First-principles data

| Compound | Symmetry | System | expt. | Functional | Remark | Result |
|---|---|---|---|---|---|---|
| ordered Hf<sub>0.5</sub>Zr<sub>0.5</sub>S<sub>2</sub> | P2/m, no. 10 | -0.8% biaxial strain parallel to (001) | - | HSE06+D3(BJ) | - | computed band gap E<sub>g</sub> 1.63 eV |
| VBiO5 | C2/c | - | - | PET-OMAD-S (machine-learned potential) | - | bulk modulus 38 GPa |
| Ti<sub>3</sub>Ir<sub>2</sub>Pt | P4/mmm, no. 123 | -1.2% biaxial strain parallel to (001) | - | HISS+SOC | - | V/N 14.6 Å³/atom |
| CsMgRhCl6 | P312 | - | - | r2SCAN | - | crystallographic density D<sub>x</sub> 2.892 g/cc; average nearest-neighbor distance ⟨d<sub>NN</sub>⟩ 2.496 angstrom; lattice parameter a 6.286 angstrom; cell parameter along the c axis 7.935 angstrom; mean bond length between the Cs site and its 6 nearest neighbours 3.463 angstrom |
| Mg3ZnNi2In3 | P-62m | - | - | r2SCAN+rVV10 | - | formation energy from the elements -0.08 eV/atom |
| Mg<sub>3</sub>TaNb<sub>2</sub>Pt<sub>6</sub> | Cmmm, no. 65 | - | - | HSE06 | - | formation energy from the elements -0.88 eV/atom |
| ZrGe | Cmcm | +1.5% biaxial strain in the (001) plane | - | PBEsol | - | near-Fermi-level density of states (DOS, window half-width ≈ 0.2 eV) 0.333 states/eV per atom; mean Fermi velocity ⟨v<sub>F</sub>⟩ 4.367 10⁵ m/s; E(ε) − E(0) 5.918 meV per atom; average of the two in-plane principal stresses (tension taken as positive) 3.386 GPa |
| Si<sub>3</sub>H<sub>12</sub>GaN | R3m, no. 160 | - | - | HSE06+D3 | - | crystallographic density D<sub>x</sub> 1.419 g/cc; average nearest-neighbor distance ⟨d<sub>NN</sub>⟩ 1.516 angstrom; lattice parameter a 10.32 angstrom; cell parameter along the c axis 6.850 angstrom; mean bond length between the Si site and its 3 nearest neighbours 1.478 angstrom |
| monoclinic GaTe | C2/m | +4.5% uniaxial strain along [010], other dimensions held | unstrained GaTe (monoclinic layered, C2/m): band gap 1.66 eV (photoluminescence) | rVV10 | - | computed band gap E<sub>g</sub> 0.20 eV |
| In3P2Sb | I-4m2 | - | - | HSE06 | - | computed band gap E<sub>g</sub> 0.63 eV |
| YAl<sub>2</sub> | P6/mmm, no. 191 | +1% biaxial strain parallel to (0001) | - | MACE-MPA-0 (machine-learned potential) | - | E(ε) − E(0) 2.105 meV per atom; average of the two in-plane principal stresses (tension taken as positive) 1.600 GPa |
| Ga2AlAs3 | I-4m2 | -1% biaxial strain in the (001) plane | - | DD-RSH-CAM | doubtful: the k-mesh, or the interpolation on it, may be too coarse | computed band gap E<sub>g</sub> 1.84 eV |